In the lab, RhAsS (phase not stated) shows a band gap of 1.2 eV. We ran r2SCAN+rVV10 on cubic RhAsS in P213, no. 198 and found that its calculated band gap is 1.45 eV.
When tetragonal BeB2Se4 in I-4, no. 82 is calculated with r²SCAN, the calculated band gap is 2.41 eV.
In experiments on PbBiO2Br (alloy, I4/mmm), the band gap is 2.64 eV (optical absorption). We ran r²SCAN on orthorhombic lead bismuth oxybromide in Cmcm, no. 63 and found that its calculated band gap is 2.40 eV.
We ran r²SCAN on tetragonal Al5Ga4Ca3 in P4/mmm, no. 123 and found that its calculated band gap is 0.00 eV.
Experiment gives AgGaO2 (Pna21) a band gap of 2.18 eV (β, cristobalite structure). We ran HSE on orthorhombic silver gallium oxide in Pna21, no. 33 and found that its calculated band gap is 1.86 eV.
When perovskite EuLiH3 is calculated with GGA-PBE, the calculated band gap is 0.00 eV.
When tetragonal Pt2SiS4 in P4/nmm, no. 129 is calculated with HSE, the calculated band gap is 2.21 eV.
When rhombohedral Al2CuYb in R-3m, no. 166 is calculated with r²SCAN, the calculated band gap is 0.00 eV.
We ran r2SCANh on tetragonal beryllium arsenide in I-42d, no. 122 and found that its calculated band gap is 1.34 eV.
We ran HSE on tetragonal VNaKF6 in P4/nmm, no. 129 and found that its calculated band gap is 3.37 eV.
We ran HSE on orthorhombic MoVS2Br2 in Imm2, no. 44 and found that its calculated band gap is 1.16 eV.
We ran r²SCAN on Cr2Pu2S5 in P21/m and found that its calculated band gap is 0.00 eV.
We ran HSE on orthorhombic Bi2RbF7 in Cmm2, no. 35 and found that its calculated band gap is 5.47 eV.
We ran HSE on rhombohedral NaPS3 in R-3, no. 148 and found that its calculated band gap is 1.68 eV.
When tetragonal Au2BaSe2 in I41/amd, no. 141 is calculated with r2SCAN+rVV10, the calculated band gap is 1.62 eV.
When triclinic S2O7I3Cl3 in P1, no. 1 is calculated with HSE, the calculated band gap is 2.68 eV.
We ran r2SCAN+U+rVV10 on MgTiSeCl3 in P3m1 and found that its calculated band gap is 1.01 eV.
When BiOBr (P4/nmm) is measured, the band gap is 2.6 eV (approximate value). We ran an optimally tuned hybrid with spin-orbit coupling on matlockite-type bismuth oxybromide and found that its calculated band gap is 3.44 eV.
When RbKSiF6 in F-43m is calculated with DD-r2SCANH with spin-orbit coupling, the calculated band gap is 14.12 eV.
We ran r2SCAN+rVV10 on tetragonal Zn3K2Te4 in P42/nnm, no. 134 and found that its calculated band gap is 1.72 eV.
When BaSiH2 in Pnma is calculated with r²SCAN, the calculated band gap is 0.15 eV.
When cubic AgCs in Pm-3m, no. 221 is calculated with HSE, the calculated band gap is 0.00 eV.
As measured, CdAl2Se4 (I-4) has a band gap of 3.08 eV (13 K, optical energy gap). We ran HSE on defect chalcopyrite CdAl2Se4 in I-4 and found that its calculated band gap is 3.09 eV.
We ran r2SCANh on LuTaO4 in Pnna and found that its calculated band gap is 5.65 eV.
We ran r2SCAN+D4 on triclinic N2H4Se6Br4 in P-1, no. 2 and found that its calculated band gap is 1.73 eV.
When CuSbSe2 (Pnma) is measured, the band gap is 1.09 eV (approximate value). When chalcostibite-type copper antimony diselenide is calculated with HSE, the calculated band gap is 1.21 eV.
We ran r2SCAN+rVV10 on orthorhombic Mn5Co4S8Cl2 in Pmm2, no. 25 and found that its calculated band gap is 0.13 eV.
When SrYb3F8 in Pm-3m is calculated with HSE, the calculated band gap is 2.06 eV.
In the lab, PbF2 (cubic, Fm-3m) shows a band gap of 5.0 eV. We ran r2SCANh on PbF2 in I4/mmm and found that its calculated band gap is 4.36 eV.
We ran r²SCAN on trigonal Au2AgKS2 in P-3m1, no. 164 and found that its calculated band gap is 1.73 eV.
When Cs3Lu5Sb6 in F222 is calculated with HSE, the calculated band gap is 1.01 eV.
We ran r²SCAN on trigonal Cr2LiK3O8 in P-3m1, no. 164 and found that its calculated band gap is 3.24 eV.